Calculated properties

r²SCAN run on orthorhombic NdNiO₃ (Pnma) finished: average volume per atom = 11.0 A^3/atom; vs experiment: volume = 11.04 Å³/atom (diffraction)
r²SCAN run on cubic TiPtZn₂ (F4̄3m) finished: average volume per atom = 14.5 A^3/atom
HSE06+D3 run on tetragonal CsKTe (P4/nmm) finished: average volume per atom = 43.7 A^3/atom
r²SCAN run on ZrTaNi6 (P-6m2) finished: average volume per atom = 12.4 A^3/atom
rev-vdW-DF2 run on tetragonal CaBe₂N₂ (I4/mcm) finished: average volume per atom = 10.4 A^3/atom; vs experiment: volume = 10.64 Å³/atom (diffraction)
r²SCAN run on rhombohedral Fe₃CoGa (R3̄m) finished: average volume per atom = 11.8 A^3/atom
r²SCAN run on tetragonal NbW₄Si₁₀ (I4/mmm) finished: average volume per atom = 13.6 A^3/atom
r²SCAN run on rhombohedral Ag₆ScF₁₂ (R3̄) finished: average volume per atom = 14.7 A^3/atom
r²SCAN run on La7Pb3O2 (Cmmm) finished: average volume per atom = 27.4 A^3/atom
r²SCAN run on Ruddlesden–Popper Sr3V2O7 (I4/mmm) finished: average volume per atom = 12.4 A^3/atom
r²SCAN run on hexagonal Zr₂Mn₃Ni (P6₃/mmc) finished: average volume per atom = 16.1 A^3/atom
r²SCAN run on Zr4In5 (I4/mmm) finished: average volume per atom = 22.4 A^3/atom
r²SCAN run on tetragonal CaAu₂Si₂ (I4/mmm) finished: average volume per atom = 18.8 A^3/atom; vs experiment: volume = 18.70 Å³/atom (diffraction)
r²SCAN run on CuAuSiO3 (Cc), no spin finished: average volume per atom = 13.4 A^3/atom
r²SCAN0 run on monoclinic Hf₂TiO₆ (P2₁/c) finished: average volume per atom = 10.9 A^3/atom
r²SCAN+rVV10 run on Bi12SiO20 (I23) finished: average volume per atom = 15.5 A^3/atom; vs experiment: volume = 15.63 Å³/atom (diffraction)